DFT (r2SCAN) run on Cd₂Zn₂S₃Se (space group R3m), -1.5% uniaxial strain along [0001] finished: unit-cell edge length a = 4.023 Å, c = 78.88 Å, calculated density = 4.782 g/cm³, mean nearest-neighbour (NN) spacing = 2.422 Å, distance from cadmium to the closest atom in its first coordination shell = 2.504 Å, maximum first-shell Cd–neighbour separation r_max = 2.604 Å
DFT-PBEsol run on In₂Al₂S₃Se (space group Pm), -1.5% biaxial strain in the (010) plane finished: unit-cell edge length a = 4.470 Å, b-axis lattice constant = 3.826 Å, c = 10.13 Å, calculated density = 4.396 g/cm³, mean nearest-neighbour (NN) spacing = 2.423 Å, distance from selenium to the closest atom in its first coordination shell = 2.610 Å
DFT-PBEsol run on α-Ta2C (space group P-3m1), -1% biaxial strain in the (0001) plane finished: unit-cell edge length a = 3.067 Å, c = 4.953 Å, calculated density = 15.39 g/cm³, mean nearest-neighbour (NN) spacing = 2.171 Å, distance from carbon to the closest atom in its first coordination shell = 2.171 Å, maximum first-shell C–neighbour separation r_max = 2.171 Å [lab value: unstrained Ta2C (Mo2C type, pseudohexagonal, P-3m1): a = 3.104, c = 4.941 Å; unstrained Ta2C (P-3m1): density 14.9 g/cm³ (X-ray density)]
DFT-PBE run on Ag₇CuNi₄Sn₄ (space group Pm), +2% biaxial strain in the (010) plane finished: unit-cell edge length a = 5.926 Å, b-axis lattice constant = 4.353 Å, c = 10.82 Å, calculated density = 9.209 g/cm³, mean nearest-neighbour (NN) spacing = 2.697 Å, distance from silver to the closest atom in its first coordination shell = 2.715 Å
DFT-PBE run on Au3Cd (space group Pm-3m), at 12 GPa finished: unit-cell edge length a = 4.098 Å, calculated density = 16.96 g/cm³, mean nearest-neighbour (NN) spacing = 2.898 Å, distance from cadmium to the closest atom in its first coordination shell = 2.898 Å, maximum first-shell Cd–neighbour separation r_max = 2.898 Å, volumetric change = -7.774 %
DFT-PBE run on Fe₃Al (space group Fm3̄m) finished: unit-cell edge length a = 5.738 Å, calculated density = 6.839 g/cm³, mean nearest-neighbour (NN) spacing = 2.485 Å [lab value: a = 5.78 Å (face-centred cubic), density 6.648 g/cm³ (X-ray)]
DFT-PBEsol run on Hf₂Zr₂TiN₅ (space group R3̄m), +0.5% biaxial strain in the (0001) plane finished: unit-cell edge length a = 3.176 Å, c = 38.51 Å, calculated density = 9.737 g/cm³, mean nearest-neighbour (NN) spacing = 2.223 Å, distance from nitrogen to the closest atom in its first coordination shell = 2.186 Å, maximum first-shell N–neighbour separation r_max = 2.297 Å
DFT-PBEsol run on Pd₈GeSi₃ (space group Imm2), at 4 GPa finished: unit-cell edge length a = 3.806 Å, b-axis lattice constant = 10.81 Å, c = 8.137 Å, calculated density = 10.00 g/cm³, mean nearest-neighbour (NN) spacing = 2.454 Å, average first-shell bond length around the Pd site = 2.770 Å
DFT (r2SCAN) run on Sr₂TiNbO₆ (space group P4/mmm) finished: unit-cell edge length a = 5.620 Å, c = 3.989 Å, calculated density = 5.429 g/cm³, mean nearest-neighbour (NN) spacing = 2.150 Å, distance from titanium to the closest atom in its first coordination shell = 1.980 Å, maximum first-shell Ti–neighbour separation r_max = 1.995 Å
DFT-PBEsol run on Sn2HfGeSi2N8 (space group Cm), +0.8% uniaxial strain along [001] finished: unit-cell edge length a = 10.32 Å, b-axis lattice constant = 6.074 Å, c = 6.052 Å, calculated density = 7.017 g/cm³, mean nearest-neighbour (NN) spacing = 1.905 Å, distance from hafnium to the closest atom in its first coordination shell = 2.086 Å
PBE+U run on Cu₃Fe₂CoO₆ (space group C2/m) finished: unit-cell edge length a = 15.95 Å, b-axis lattice constant = 2.935 Å, c = 5.676 Å, conventional unit-cell parameter β = 108.6 °
DFT (LDA) run on RhCo (space group R3̄m) (remark: not the ground state) finished: unit-cell edge length a = 2.579 Å, c = 12.27 Å, calculated density = 11.41 g/cm³, mean nearest-neighbour (NN) spacing = 2.529 Å
DFT (r2SCAN) run on Nb3MoN4 (space group Pmm2), +4.5% uniaxial strain along [010] finished: unit-cell edge length a = 2.916 Å, b-axis lattice constant = 5.974 Å, c = 5.030 Å, calculated density = 8.162 g/cm³, mean nearest-neighbour (NN) spacing = 2.237 Å, distance from nitrogen to the closest atom in its first coordination shell = 2.228 Å
PBE+D3(BJ) run on Ta₂Mo₂S₅Se₃ (space group Pm), -1% biaxial strain in the (001) plane finished: unit-cell edge length a = 5.616 Å, b-axis lattice constant = 3.245 Å, c = 12.28 Å, calculated density = 7.056 g/cm³, mean nearest-neighbour (NN) spacing = 2.450 Å, distance from molybdenum to the closest atom in its first coordination shell = 2.411 Å
DFT-PBE run on WO₃ (space group P4̄2₁m) finished: unit-cell edge length a = 7.653 Å, c = 3.920 Å, calculated density = 6.707 g/cm³ [lab value: WO3 (P21/c): density 7.16 g/cm³]
DFT-PBEsol run on Pb₂ZrTiO₆ (space group Amm2) finished: unit-cell edge length a = 4.021 Å, b-axis lattice constant = 8.008 Å, c = 8.367 Å, calculated density = 8.006 g/cm³, mean nearest-neighbour (NN) spacing = 2.039 Å, distance from lead to the closest atom in its first coordination shell = 2.446 Å
DFT-PBEsol run on HfN (space group P63/mmc) finished: unit-cell edge length a = 3.120 Å, c = 5.379 Å, calculated density = 14.10 g/cm³, mean nearest-neighbour (NN) spacing = 2.248 Å, distance from hafnium to the closest atom in its first coordination shell = 2.248 Å, maximum first-shell Hf–neighbour separation r_max = 2.248 Å [lab value: HfN (Fm-3m): density 13.7 g/cm³]
DFT-PBEsol run on Nb₄AlSiC₂ (space group Pm), at 20 GPa finished: unit-cell edge length a = 4.642 Å, b-axis lattice constant = 2.999 Å, c = 7.376 Å, calculated density = 7.364 g/cm³, mean nearest-neighbour (NN) spacing = 2.171 Å, average first-shell bond length around the Nb site = 2.175 Å
DFT-PBE run on La₂ScAlO₆ (space group P4/mmm), at 4 GPa finished: unit-cell edge length a = 5.501 Å, c = 3.959 Å, calculated density = 6.178 g/cm³, mean nearest-neighbour (NN) spacing = 2.072 Å, distance from lanthanum to the closest atom in its first coordination shell = 2.751 Å, maximum first-shell La–neighbour separation r_max = 2.776 Å
DFT-PBEsol run on MgCu₂O₃ (space group Pmmn), +3% biaxial strain in the (001) plane finished: unit-cell edge length a = 4.142 Å, b-axis lattice constant = 9.598 Å, c = 3.101 Å, calculated density = 5.372 g/cm³, mean nearest-neighbour (NN) spacing = 1.931 Å, distance from oxygen to the closest atom in its first coordination shell = 1.884 Å [lab value: MgCu2O3 (Pmmn): a = 4, b = 9.35, c = 3.19 Å (diffraction, on the paper's own axes)]
PBE+D3(BJ) run on MoVS₂Se₂ (space group P6̄m2) finished: unit-cell edge length a = 3.217 Å, c = 12.02 Å, calculated density = 5.685 g/cm³, mean nearest-neighbour (NN) spacing = 2.438 Å
DFT-PBEsol run on Cs₂GeCl₃I₃ (space group R3m), +0.75% uniaxial strain along [0001] finished: unit-cell edge length a = 7.820 Å, c = 18.75 Å, calculated density = 4.142 g/cm³, mean nearest-neighbour (NN) spacing = 2.785 Å, distance from germanium to the closest atom in its first coordination shell = 2.312 Å, maximum first-shell Ge–neighbour separation r_max = 2.312 Å
DFT (r2SCAN) run on Mg₂Cd₂ZnHgTe₆ (space group C2), -0.5% biaxial strain in the (100) plane finished: unit-cell edge length a = 6.500 Å, b-axis lattice constant = 19.23 Å, c = 6.428 Å, calculated density = 5.395 g/cm³, mean nearest-neighbour (NN) spacing = 2.747 Å, distance from cadmium to the closest atom in its first coordination shell = 2.822 Å
DFT-PBEsol run on Co₄FePt₃ (space group I4/mmm) finished: unit-cell edge length a = 5.249 Å, c = 7.239 Å, calculated density = 14.60 g/cm³, mean nearest-neighbour (NN) spacing = 2.592 Å, distance from iron to the closest atom in its first coordination shell = 2.592 Å, maximum first-shell Fe–neighbour separation r_max = 2.625 Å
DFT-PBEsol run on Mn₄Co₄CN (space group P4/mmm) finished: unit-cell edge length a = 3.685 Å, c = 7.552 Å, calculated density = 7.797 g/cm³, mean nearest-neighbour (NN) spacing = 1.999 Å, distance from cobalt to the closest atom in its first coordination shell = 1.842 Å, maximum first-shell Co–neighbour separation r_max = 2.657 Å
DFT-PBE run on Ti₃Ta₂Nb₂N₇ (space group R3m), at 12 GPa finished: unit-cell edge length a = 3.020 Å, c = 52.74 Å, calculated density = 9.438 g/cm³, mean nearest-neighbour (NN) spacing = 2.133 Å, distance from niobium to the closest atom in its first coordination shell = 2.174 Å, maximum first-shell Nb–neighbour separation r_max = 2.210 Å
DFT (LDA) run on ZnGeN₂ (space group R3m) finished: unit-cell edge length a = 3.157 Å, c = 15.60 Å, calculated density = 6.142 g/cm³, mean nearest-neighbour (NN) spacing = 1.859 Å, distance from germanium to the closest atom in its first coordination shell = 1.770 Å, maximum first-shell Ge–neighbour separation r_max = 1.955 Å
DFT-PBEsol run on Na₅MnO₅ (space group C2/c), spins ferromagnetic finished: unit-cell edge length a = 6.112 Å, b-axis lattice constant = 10.04 Å, c = 9.723 Å, calculated density = 2.914 g/cm³, mean nearest-neighbour (NN) spacing = 1.997 Å, conventional unit-cell parameter β = 107.4 °
DFT-PBEsol run on NiAs-type NiTe, -1% biaxial strain in the (0001) plane finished: unit-cell edge length a = 3.932 Å, c = 5.231 Å, calculated density = 8.832 g/cm³, mean nearest-neighbour (NN) spacing = 2.618 Å, distance from tellurium to the closest atom in its first coordination shell = 2.620 Å, maximum first-shell Te–neighbour separation r_max = 2.620 Å [lab value: unstrained NiTe (NiAs type, P63/mmc): a = 3.957, c = 5.354 Å, density 8.08 g/cm³ (powder, pycnometry)]
DFT-PBEsol run on CaCoSi₂O₆ pyroxene, +1% uniaxial strain along [010] finished: unit-cell edge length a = 9.836 Å, b-axis lattice constant = 8.928 Å, c = 5.177 Å, calculated density = 3.806 g/cm³, mean nearest-neighbour (NN) spacing = 1.736 Å, distance from calcium to the closest atom in its first coordination shell = 2.318 Å [lab value: CaCoSi2O6 (C2/c): a = 9.806, b = 8.95, c = 5.243 Å (single crystal, single-crystal X-ray diffraction, on the paper's own axes)]
DFT (LDA) run on monoclinic Li₂MnO₃, -1.6% uniaxial strain along [010] finished: unit-cell edge length a = 4.849 Å, b-axis lattice constant = 8.222 Å, c = 4.922 Å, calculated density = 4.194 g/cm³, mean nearest-neighbour (NN) spacing = 1.909 Å, distance from oxygen to the closest atom in its first coordination shell = 1.869 Å [lab value: Li2MnO3 (C2/m): a = 4.917, b = 8.507, c = 5.012 Å (6 K, neutron powder diffraction, on the paper's own axes); unstrained Li2MnO3 (monoclinic, C2/m): density 3.9 g/cm³]
DFT-PBEsol run on CuMg₄As₃ (space group P6̄m2), at 6 GPa finished: unit-cell edge length a = 4.488 Å, c = 8.399 Å, calculated density = 4.370 g/cm³, mean nearest-neighbour (NN) spacing = 2.613 Å, distance from arsenic to the closest atom in its first coordination shell = 2.515 Å, maximum first-shell As–neighbour separation r_max = 2.592 Å